Calculated properties

crystal; space group; case; method; remark; result; measured
L10 FePt; P4/mmm; +3% uniaxial strain along [100]; PBEsol+DMFT; -; "largest lasting moment of a d shell in the paramagnet 2.722 μB; largest instantaneous moment of a d shell 2.907 μB"; -
CoAg3; I4/mmm, tetragonal; -; r²SCAN; not the ground state; "density of states within about 0.2 eV of the Fermi level 0.322 states/eV per atom; mean Fermi velocity 9.804 10⁵ m/s; spin polarisation near the Fermi level -16.52 %; largest spin moment on one atom 2.036 μB"; -
TiSrSb; I4/mmm, tetragonal; -; MACE-MPA-0 (machine-learned potential); -; volume 27.6 Å³/atom; -
Pb5S2Se2Te; R3m, rhombohedral; -1% strain applied along the [0001] axis; r²SCAN; -; "energy relative to the unstrained cell 0.447 meV/atom; uniaxial stress, positive in tension -0.481 GPa"; -
Cd3Pd2; P-3m1, trigonal; -; MS-B86bl; -; volume 19.7 Å³/atom; -
AgBSe2; Cc; at 2 GPa; r²SCAN; -; volume 21.2 Å³/atom; -
Zn3Ca2SSe4; R3m, rhombohedral; -; r²SCAN; -; formation energy -1.24 eV/atom; -
MoCrV3; Cmcm, orthorhombic; -; HSE; -; "density of states within about 0.4 eV of the Fermi level 0.718 states/eV per atom; highest zone-centre vibration of the computed cell 317.7 cm⁻¹"; -
trigonal Se; -; -; HSE06+D3(BJ); -; theoretical band gap 1.62 eV; band gap 1.85 eV
Ga2AuZr; P4/mmm, tetragonal; under an applied pressure of 1.5 GPa; r²SCAN; without LO-TO splitting; highest zone-center phonon 229 cm-1; -
BiZr2Ti2Sb; Cmcm, orthorhombic; -; HSE; -; volume 21.3 Å³/atom; -
MgBa2Sb2; P-3m1, trigonal; -; DFT-LDA; -; volume 36.6 Å³/atom; -